First-principles data

Calculations on Au3 In4 (space group I4/mmm) with WC (remark: doubtful: it includes the strain energy of another functional's geometry) yield a formation energy of -0.10 eV per atom.
Measurements on Cu1 Ti1 (P4/nmm) find a formation enthalpy of -22.25 kJ/mol (calorimetry). With DFT (PBEsol), we obtain for Cu1 Ti1 (space group R-3m) a formation energy of 0.10 eV per atom.
Calculations on ordered In0.2Ga0.4Al0.4Sb (space group R3m) with DFT (PBEsol) yield a formation energy of -0.09 eV per atom.
Calculations on In2PN (space group R3m) with SevenNet-l3i5 (machine-learned potential) yield a formation energy of 0.06 eV per atom.